Task: estimate the PBE result for Ti6InTe (Pm-3).
Answer: volume 18 Å³/atom

Task: estimate the r2SCAN result for Ca7Ge (Fm-3m).
Answer: volume 37 Å³/atom

Task: estimate the PBE result for Cu2Sc6S7 (R-3).
Answer: volume 17 Å³/atom

Task: estimate the HSE06 result for inverse trirutile Cr2WO6.
Answer: volume 10 Å³/atom
Experiment gives it a volume of 10.35 Å³/atom (diffraction).

Q: What does HSEsol give for Ca2TmAgTe4 (Cmmm)?
A: The volume is 30 Å³/atom.

Task: estimate the PBE result for YRhAl (Pnma).
Answer: volume 19 Å³/atom

Task: estimate the r²SCAN+rVV10 result for Co4Mn5S8Cl2 (Pmm2).
Answer: volume 20 Å³/atom

Q: What does PBE give for SrNiGe (Pnma)?
A: The volume is 23 Å³/atom.
When it is measured, the volume is 22.71 Å³/atom (293 K, diffraction).

Q: What does r2SCAN give for Li2WS4 (P-42c)?
A: The volume is 31 Å³/atom.

Task: estimate the r2SCAN result for Hf5Ga3 (P63/mcm) (without spin polarization).
Answer: volume 19 Å³/atom
Experimentally, Hf5Ga3 (P63/mcm) has a volume of 19.48 Å³/atom (diffraction).

Task: estimate the r2SCAN result for defect chalcopyrite zinc indium selenide.
Answer: volume 27 Å³/atom
Experimentally, it has a volume of 26.60 Å³/atom (diffraction).

Task: estimate the r²SCAN+rVV10 result for ReMn6N2H7 (Fm-3m).
Answer: volume 9 Å³/atom

Task: estimate the r2SCAN result for Ce3Cr2N6 (I4/mmm).
Answer: volume 12 Å³/atom

Task: estimate the r2SCAN result for manganese mononitride (P63mc).
Answer: volume 11 Å³/atom

Q: What does r2SCAN give for PbSn3 (P-6m2)?
A: The volume is 31 Å³/atom.

Q: What does r2SCAN give for lithium metasilicate (Cmc21)?
A: The volume is 10 Å³/atom.
As measured, it has a volume of 9.83 Å³/atom (298 K, diffraction).